{"formula": "Ca4Zn2Cd2As3P", "sg": "Pm", "xc": "HSE06", "volume [Å³ per atom]": 24.2}
{"formula": "InGa4As4Sb", "sg": "Imm2", "xc": "PBEsol", "theoretical gap between filled and empty levels [eV]": 0.000}
{"formula": "Ta-W compound Ta3W4", "sg": "I4/mmm", "case": "(0 0 1) face, d_slab = 11.3 Å", "xc": "HSE06", "remark": "doubtful: it includes the strain energy of another functional's geometry", "surface energy [J/m²]": 3.46}
{"formula": "La-Y-Co compound LaYCo2", "sg": "Amm2", "case": "neutral Co self-interstitial, calculated in a cell of 28 atoms", "xc": "PBEsol", "largest shift of a host atom [Å]": 0.447}
{"formula": "BaPdCuSi", "sg": "R3m", "xc": "PET-MAD-S 1.6 (machine-learned potential)", "bulk modulus [GPa]": 62}
{"formula": "Cd3Zn5Se4Te4", "sg": "R3m", "case": "As substituting for Se (site 4 of 4), 1 in 12", "xc": "BEEF-vdW", "remark": "doubtful: it includes the strain energy of another functional's geometry", "substitution energy [eV]": 1.62}
{"formula": "Fe-Cu-Pt-Pd compound FeCuPt3Pd4", "sg": "Fmm2", "xc": "PBEsol", "volume [Å³ per atom]": 14.1}
{"formula": "La-Ni-Rh-Sn compound LaNiRhSn2", "sg": "P4/nmm", "case": "(1 0 0) face, d_slab = 4.4 Å", "xc": "HSE06", "theoretical band gap [eV]": 0.00}
{"formula": "barium germanide (BaGe2)", "sg": "Pnma", "case": "Tl substitutional on Ge (site 1 of 3), 1/32 substitution", "xc": "r2SCAN", "lattice constant a [Å]": 9.138, "lattice constant b [Å]": 6.869, "lattice constant c [Å]": 11.77, "mean distance from the doped site to its 3 nearest neighbours [Å]": 2.887, "change in volume per atom [%]": 0.486}
{"formula": "GaB2NAs2", "sg": "P3m1", "case": "neutral vacant B site (next to 1 N), 54-atom supercell, referenced to the pure elements", "xc": "PET-OMAD-S (machine-learned potential)", "defect formation energy [eV]": 2.56}
{"formula": "MgTiN2", "sg": "R-3m", "case": "(11-20) surface, 4.5 Å film", "xc": "PBEsol", "ionization potential [eV]": 3.94}
{"formula": "MgZn3STe3", "sg": "Amm2", "case": "Br substituting for S, 1 in 4", "xc": "r²SCAN+D3(BJ)", "theoretical widest gap near the Fermi level [eV]": 1.122, "theoretical gap between filled and empty levels [eV]": 0.000}
{"formula": "CrAuSe4", "sg": "P2/m", "case": "neutral Au vacancy, 24-atom cell", "xc": "BEEF-vdW", "remark": "doubtful", "net spin moment of the cell [μB]": 0.000, "largest spin moment on one atom [μB]": 2.961}
{"formula": "In2GaP2Sb", "sg": "I-4m2", "case": "(100) surface, 6.3 Å film", "xc": "PBEsol", "theoretical band gap [eV]": 0.00}
{"formula": "BaYCu2Ge2", "sg": "P-3m1", "case": "neutral Ba-on-Y antisite, 24-atom cell", "xc": "r2SCAN", "density of states within about 0.4 eV of the Fermi level [states/eV per atom]": 0.560}
{"formula": "Ta4Ga2N", "sg": "Pbam", "case": "(100) surface, 3.6 Å film", "xc": "HSE06", "theoretical band gap [eV]": 0.00}
{"formula": "Gd-Pd-Sn compound GdPdSn", "sg": "P-62m", "xc": "PBEsol", "volume [Å³ per atom]": 21.5, "observed": "GdPdSn (Pnma): volume 22.08 Å³/atom (diffraction)"}
{"formula": "Ge11Si", "sg": "R3", "case": "neutral Si interstitial, 48-atom cell", "xc": "r2SCAN", "theoretical gap between filled and empty levels [eV]": 0.000}
{"formula": "BaB2GeO6", "sg": "R-3", "case": "Al substitutional on Ge, 1/7 substitution", "xc": "r²SCAN+rVV10", "theoretical widest gap near the Fermi level [eV]": 4.579, "theoretical gap between filled and empty levels [eV]": 0.139}
{"formula": "La-Pt-Au compound La8PtAu2", "sg": "C2/m", "case": "(1 1 0) face, d_slab = 5.0 Å", "xc": "HSE06", "remark": "doubtful: it includes the strain energy of another functional's geometry", "surface energy [J/m²]": 0.69}
{"formula": "vanadium oxide (VO2)", "sg": "I4/m", "case": "(1 0 0) face, d_slab = 5.0 Å", "xc": "SOGGA", "net moment [μB per atom]": 0.33}
{"formula": "tantalum niobium vanadium carbide (Ta3NbV2C6)", "sg": "P4mm", "case": "neutral vacant vanadium site (site 2 of 2), calculated in a cell of 48 atoms", "xc": "r²SCAN+SOC", "density of states within about 0.4 eV of the Fermi level [states/eV per atom]": 0.362}
{"formula": "KIO2F2", "sg": "Pca21", "case": "(100) surface, 8.3 Å film", "xc": "r²SCAN+D4", "ionization potential [eV]": 6.82}
{"formula": "Ca5Ag4Zn", "sg": "P4/mmm", "case": "(101) surface, 7.2 Å film", "xc": "LDA", "remark": "doubtful: it includes the strain energy of another functional's geometry", "surface energy [J/m²]": 0.88}
{"formula": "Ca-Zn-Ga-Al compound CaZn2GaAl", "sg": "I-4m2", "case": "(1 0 0) face, d_slab = 4.1 Å", "xc": "r²SCAN+SOC", "density of states within about 0.2 eV of the Fermi level [states/eV per atom]": 0.625}
{"formula": "rhodium aluminum sulfide (RhAl3S6)", "sg": "R-3", "xc": "PBEsol", "lowest optical phonon at the zone centre (negative if imaginary) [cm⁻¹]": 143.1}
{"formula": "hafnium gallium nitride (Hf3GaN2)", "sg": "P63/mmc", "xc": "PBEsol+SOC", "density of states within about 0.4 eV of the Fermi level [states/eV per atom]": 0.377}
{"formula": "Bi2SSe2", "sg": "Pnma", "case": "(0 1 0) face, d_slab = 6.1 Å", "xc": "HSE06", "mean distance to the nearest neighbour [Å]": 2.611, "distance between the film's outermost nuclei [Å]": 4.536, "shortest distance between two atoms [Å]": 2.524}
{"formula": "lanthanum iron silicide (LaFe2Si)", "sg": "R3m", "case": "neutral antisite Si on the Fe sublattice (site 1 of 2), calculated in a cell of 32 atoms", "xc": "r2SCAN", "mean outward shift of the defect site's first shell of neighbours [Å]": 0.002, "largest shift of a host atom [Å]": 0.058}
{"formula": "sodium scandium silver fluoride (Na2ScAgF6)", "sg": "R3", "case": "O substitutional on F (4-fold site), 1/24 substitution", "xc": "r²SCANh", "theoretical gap between filled and empty levels [eV]": 1.858, "net spin moment of the cell [μB]": 1, "largest spin moment on one atom [μB]": 0.505}
{"formula": "Pd4As", "sg": "P-421c", "xc": "HSE06", "theoretical band gap [eV]": 0.00}
{"formula": "Ba-Mg-Pt-Al compound BaMgPt2Al", "sg": "I-4m2", "case": "Fe substitutional on Pt, 1/10 substitution", "xc": "r2SCAN", "density of states within about 0.4 eV of the Fermi level [states/eV per atom]": 0.459, "spin polarisation near the Fermi level [%]": -4.13, "net spin moment of the cell [μB]": 2.78, "largest spin moment on one atom [μB]": 2.957}